Computed values

ZrPt2Cu in P4/mmm by r²SCAN => V/N 16.1 Å³/atom
AgP$_{4}$N$_{7}$ in Pmn2$_{1}$, #31 by r²SCAN => V/N 11.4 Å³/atom
La2PdSn in Amm2 by r²SCAN => spectral extent of optical hyperbolicity 0.00 eV, average interband ε₂ between 800 and 2500 nm 33
InGeIrO6 in P-31c by r²SCAN => net spin moment 0.00 Bohr magnetons per atom
Ba$_{5}$Zn$_{2}$(BO$_{3}$)$_{4}$F$_{2}$ in C2/c, #15 by r²SCAN => E$_{hull}$ 0.0 meV per atom, atomisation energy per atom 5.87 eV per atom, ρ 5.00 g/cm³
BaCaAu$_{2}$Sn$_{2}$ in P$\bar{3}$m1, #164 by r²SCAN => optical reflectivity R at 450 nm 47 %, optical reflectivity R at 550 nm 51 %, optical reflectivity R at 633 nm 47 %, optical reflectivity R at 650 nm 45 %
InVSe$_{2}$ in Cm, #8 by r2SCAN+rVV10 => centre of gravity of the occupied Se 4p states with respect to the top of the valence band -3.33 eV
V$_{3}$Si$_{2}$O$_{8}$ in Pc, #7 by r2SCAN+U => electron effective mass along [010] 4.6 mₑ
TiCrAl$_{6}$ in P4/mmm, #123 by r²SCAN => magnetic polarization J 0.32 T, spin polarization ratio at the Fermi level 5 %
VTeS$_{2}$ in P2/m, #10 by HSE => calculated VBM–CBM gap 0.00 eV
AgNi2CoN in P4/mmm, tetragonal by r²SCAN => V/N 11.1 Å³/atom
Sr$_{5}$InGa$_{2}$ in I4/mcm, #140 by r²SCAN => net spin moment 0.05 Bohr magnetons per atom
BaSrCa$_{2}$Rh in P4/mmm, #123 by r²SCAN => bare conduction-electron plasma energy E$_{p}$ 2.59 eV, lowest principal unscreened plasma frequency 2.48 eV, energy of the lowest plasmon mode 5.37 eV, quasi-static Q$_{LSPR}$ (−ε$_{1}$/ε$_{2}$) at 633 nm 0.13, percentage of solar radiation absorbed by an opaque slab 48 %, visible light transmittance of a 10 nm film 39 %
NiAl$_{2}$O$_{4}$ in Cm, #8 by r2SCAN+U => hydrostatic pressure coefficient of the energy gap -2.7 meV/GPa, calculated band gap volume deformation potential 0.60 eV, calculated slope of the minimum direct gap vs. ln(V/V$_{0}$) 0.64 eV, normalized volume derivative of the magnetic moment, (V/M)(dM/dV) 0.03, bulk modulus −V(∂P/∂V) 221 GPa
Ca$_{2}$NiGe$_{3}$ in Pmm2, #25 by r²SCAN => ΔE$_{f}$ -0.59 eV per atom
CaCr2O4 in Fd-3m by r2SCAN+U => V/N 11.7 Å³/atom; vs measured: CaCr2O4 (Pmmn): volume 11.79 Å³/atom (diffraction)